Within LDA, CsCl-type NiMn ((001) plane strained biaxially by -2%) (remark: doubtful) is found to have a ΔE vs. the undeformed cell of 1.034 meV/atom.
Within PBE, 2H-WTe2 ((0001) biaxial strain, ε∥ = +2.4%, ε⊥ = 0) is found to have a theoretical minimum vertical band gap of 0.816 eV.
Within HSE06@PBE, a sheet of Sb2SSeI2 (+1.5% biaxial strain in its plane) is found to have a CBM depth below vacuum of 4.20 eV.
Within rigid-ion Morse (force field), Ba2TiSnO6 (space group P4/mmm) (-1.5% biaxial strain in the (110) plane) is found to have a ΔE vs. the undeformed cell of 6.391 meV/atom and a ⟨σ∥⟩ (tension positive) of -5.194 GPa.
Within SevenNet-l3i5 (machine-learned potential), Sn2Ge5Si (space group P3m1) (-2.4% biaxial strain in the (0001) plane, other dimensions held) is found to have a ΔE vs. the undeformed cell of 11.72 meV/atom and a ⟨σ∥⟩ (tension positive) of -3.191 GPa.
Within PBE, rhombohedral MgZn4S5 (space group R3m) ((0001) plane strained biaxially by -1.5%) is found to have a total (electronic + ionic) dielectric constant of 8.6.
tetragonal Ni2SeO (space group P4/mmm) was studied in LAK, where its density of states within about 0.2 eV of the Fermi energy equals 0.237 states/eV per atom, its average vF equals 5.292 10⁵ m/s, its spin polarization around the Fermi energy equals -40.63 % and its maximum local spin moment equals 1.594 μ_B.
Within PBE, GeSi2O6 (space group C2) (+2.4% uniaxial strain along [001]) (remark: doubtful) is found to have a mh* (harmonic average over directions) of 3.943 m_0.
trigonal ScGaN2 (space group P3m1) was studied in GLLB-SC, where its effective mass of electrons equals 0.23 m_0.
Within PBE, tetragonal HfZrSi2O8 (space group P-4m2) is found to have a mean atomic volume of 10.5 A^3/atom.
Within PET-MAD-S 1.6 (machine-learned potential), tetragonal SnSb2S2Te2 (space group I-4m2) is found to have an E_form of -0.06 eV atom⁻¹.
orthorhombic HfZr2SiN2 (space group Amm2) was studied in PBEsol, where its density of states within about 0.2 eV of the Fermi energy equals 0.531 states/eV per atom.
AgAuSn (space group I4mm) was studied in MACE-MPA-0 (machine-learned potential), where its second-order elastic constant C44 equals 13.48 GPa and its Voigt-Reuss-Hill Poisson ratio ν_VRH equals 0.427.
Within HSE06@PBE, cubic LiPb2O6I (space group Fm-3m) ((111) biaxial strain, ε∥ = +3%, ε⊥ = 0) is found to have a theoretical Eg of 3.81 eV.
cubic Fe7Co (space group Im-3m) (-3% [110] uniaxial strain, lateral dimensions fixed) was studied in MACE-MPA-0 (machine-learned potential), where its ΔE vs. the undeformed cell equals 12.37 meV/atom and its uniaxial normal stress (compression negative) equals -11.24 GPa.
Within PBE+D3(BJ), GaN ((11-20) plane strained biaxially by +1.5%) is found to have a mean atomic volume of 11.8 A^3/atom. In experiments on unstrained GaN (P63mc), the volume is 11.52 Å³/atom (diffraction).